Simulation summary

crystal	symmetry	system	method	computed direct band gap [eV]	observed
hexagonal Na3Bi	P63/mmc	(0001) surface, 9.6 Å film	HSE06	0.531	Na3Bi (6-layer polytype, P63/mmc): band gap 0.07 eV (film, 4 layers, 4.5 K, scanning tunnelling spectroscopy)